Calculated properties

r2SCAN meta-GGA gives Ra6NpO8 (Fm-3m) a DOS at the Fermi level (SOC included) of 0.11 per eV per atom. r2SCAN meta-GGA predicts that NaCuO (I4/mmm) has a stiffness matrix element C11 of 98.0 GPa, a stiffness matrix element C12 of 49.9 GPa, a stiffness matrix element C13 of 23.5 GPa, a stiffness matrix element C33 of 88.4 GPa, a stiffness matrix element C44 of 15.9 GPa and a stiffness matrix element C66 of 37.7 GPa. r2SCAN meta-GGA predicts that Mg2Rh3Sn2 (R3m) has an elastic shear modulus of 58.7 GPa, a Young's modulus E of 153 GPa, a ν of 0.30, a density ρ of 8.12 g/cm3, a bulk modulus of 129 GPa and a universal elastic anisotropy index of 0.08. r2SCAN meta-GGA gives Co3NiAl4 (P4/mmm) a bulk modulus B0 of 178 GPa. r²SCAN shifted to the HSE06 gap predicts that Cu3VTe3Se (R3m) has a computed absorption threshold measured from the band-gap energy of 0.62 eV, a direct optical absorption onset E_onset at 10 μm⁻¹ of 1.85 eV, a linear absorption coefficient (direct transitions, 589 nm) of 39 per μm and a theoretical maximum power conversion efficiency of a 0.5 μm thick solar cell from direct absorption of 17.3 %. r2SCAN meta-GGA gives AgAlGe2O6 (C2/c) a band gap pressure coefficient of -44.6 meV/GPa, a computed derivative of the band gap with respect to ln V of 2.11 eV and a bulk modulus of 47.3 GPa. r²SCAN+rVV10 predicts that C15H13N5O2 (Pc) has an electron band mass of 4.70 m0. r²SCAN+U predicts that Na2Ni(CO3)(PO4) (P1) has a number of 2p electrons per oxygen atom in filled states of 4.9 and a normalized first moment of the occupied O 2p projected density of states about EF of -3.43 eV. r²SCAN+rVV10 gives C3H5N9O3 (P21) an elastic shear modulus of 11.3 GPa, a Young's modulus E of 28.8 GPa, a ν of 0.27, a density ρ of 1.87 g/cm3, a bulk modulus of 20.3 GPa and a universal elastic anisotropy index of 1.7. r2SCAN meta-GGA gives Ag4ZnGa3 (Immm) a density ρ of 8.64 g/cm3. r2SCAN meta-GGA predicts that CaZrTiIr2 (I-4m2) has a plasma frequency ωp of 3.52 eV, a root mean square (RMS) electron velocity on the Fermi surface of 3.64 ×10⁵ m/s, a ρλ of 16.1 ×10⁻¹⁶ Ω m², a lowest free-carrier plasma energy of 3.12 eV, a plasma frequency along the direction where it is highest of 4.20 eV and an electrical resistivity times electron mean free path (ρ·λ) for transport along the best axis of 12.1 ×10⁻¹⁶ Ω m². r²SCAN+U predicts that rutile MoO2 has a ρλ product along the least favorable axis of 72.8 ×10⁻¹⁶ Ω m² and a transport spin polarization Pt of 100 %. r²SCAN+rVV10 predicts that Tl2CaGeCl6 (R-3) has a cell volume per atom of 28.2 Å³/atom. Experimentally, Sc2Se3 (Fddd) has a cohesive energy of 4.91 eV per atom (heats of formation). Experimentally, Sc2Se3 (Sc2S3 type, orthorhombic, Fddd) has a density of 4.55 g/cm³ (298 K). r²SCAN+rVV10 gives Sc2Se3 (R-3m) an energy above the ground-state hull of 84 meV/atom, a cohesion energy of 5.20 eV atom⁻¹ and a density ρ of 4.25 g/cm3. r²SCAN+rVV10 predicts that In2TeCl (Pmmn) has a formation energy of -0.63 eV atom⁻¹. r2SCAN meta-GGA gives SrRuIrB2 (I-4m2) a plasma frequency ωp of 3.70 eV, a root mean square (RMS) electron velocity on the Fermi surface of 5.34 ×10⁵ m/s, a ρλ of 19.5 ×10⁻¹⁶ Ω m², a lowest free-carrier plasma energy of 1.99 eV, a plasma frequency along the direction where it is highest of 4.31 eV and an electrical resistivity times electron mean free path (ρ·λ) for transport along the best axis of 14.5 ×10⁻¹⁶ Ω m². r2SCAN meta-GGA predicts that Fe3CoNi2 (Cmmm) has a ρλ product along the least favorable axis of 10.3 ×10⁻¹⁶ Ω m² and a transport spin polarization Pt of 77 %. HSE06 hybrid DFT predicts that SnV2Br6 (C2/m) has a computed Eg of 3.02 eV. Measurements on PtTe2 (P-3m1) find a plasma energy of 3.43 eV (in the basal plane, 10 K, Drude-Lorentz fit to infrared conductivity). r²SCAN+rVV10 gives PtTe2 (Cmcm) a plasma frequency ωp of 5.73 eV, a root mean square (RMS) electron velocity on the Fermi surface of 9.91 ×10⁵ m/s, a ρλ of 15.8 ×10⁻¹⁶ Ω m², a lowest free-carrier plasma energy of 2.20 eV, a plasma frequency along the direction where it is highest of 9.27 eV and an electrical resistivity times electron mean free path (ρ·λ) for transport along the best axis of 6.37 ×10⁻¹⁶ Ω m². r²SCAN+U predicts that Mn3TiSb2(PO4)6 (P1) has a m*_DOS (electrons) of 3.5 m0, a CB effective density of states at 300 K of 1.6e+20 cm⁻³, a gap to the next-higher conduction band in the same spin channel of 0.85 eV, an opposite-spin CB edge relative to the overall CB minimum of 1.93 eV, a mh* of 3.1 m0 and a hole DOS mass mdh of 4.6 m0. r2SCAN meta-GGA predicts that LaSc3Au2 (Pmc2_1) (remark: metallic, and in good metals electrons carry most of the heat) has a B/G ratio of 2.99, a longitudinal acoustic velocity of 3.63 km/s, a S-wave velocity VS of 1.74 km/s, an average sound velocity of 1.96 km/s, a Debye temp. of 204 K and a minimum lattice thermal conductivity of 0.48 W/m·K. r²SCAN+U predicts that BaFeF6 (R-3m) has an iron site moment of 3.50 μB. r2SCAN meta-GGA predicts that Sc2CoGaC (P4/mmm) has a R at λ = 450 nm of 48 %, a R at λ = 550 nm of 51 %, a R at λ = 633 nm of 53 % and a R at λ = 650 nm of 53 %. r2SCAN meta-GGA gives HfNb4Mo5 (P4/mmm) a ρλ product along the least favorable axis of 9.78 ×10⁻¹⁶ Ω m². r²SCAN+U gives Mn4O7F (Pc) a number of 3d electrons per manganese atom in filled states of 4.8, a normalized first moment of the occupied Mn 3d projected density of states about EF of -4.98 eV, a number of 2p electrons per oxygen atom in filled states of 4.9, a normalized first moment of the occupied O 2p projected density of states about EF of -4.13 eV, a number of 2p electrons per fluorine atom in filled states of 5.6 and a normalized first moment of the occupied F 2p projected density of states about EF of -6.31 eV. r2SCAN meta-GGA gives Y2ScCu (P4mm) an ε2^inter(3 eV) of 7.1 and an ε2^inter(5 eV) of 6.6. r²SCAN+rVV10 gives VP5O15 (P21/m) an average atomic basin volume of vanadium from Bader analysis of 6.7 Å3, an average atomic basin volume of phosphorus from Bader analysis of 2.9 Å3 and an average atomic basin volume of oxygen from Bader analysis of 16.6 Å3. r2SCAN meta-GGA gives Ca3Mg3Zn8 (Immm) a NN Zn–Zn separation of 2.55 angstrom, a distance between the nearest magnesium and zinc atoms of 2.71 angstrom and a distance between the nearest calcium and zinc atoms of 3.10 angstrom. HSE06 hybrid DFT gives SrAlVO5 (C2/c) a computed smallest valence-to-conduction band separation at the same k-point of 3.90 eV and a computed fundamental gap including spin–orbit effects of 3.87 eV. r2SCAN meta-GGA gives La3AuGa3Ge2 (P-62m) a plasma frequency ωp of 2.85 eV, a root mean square (RMS) electron velocity on the Fermi surface of 3.80 ×10⁵ m/s, a ρλ of 24.8 ×10⁻¹⁶ Ω m², a lowest free-carrier plasma energy of 2.49 eV, a plasma frequency along the direction where it is highest of 3.02 eV and an electrical resistivity times electron mean free path (ρ·λ) for transport along the best axis of 23.6 ×10⁻¹⁶ Ω m². r2SCAN meta-GGA gives ordered IrIn0.2Al0.8 (P4/mmm) a bulk modulus B0 of 233 GPa. HSE06 hybrid DFT predicts that C7H6ClN5Zn (Cc) has a computed Eg of 4.56 eV.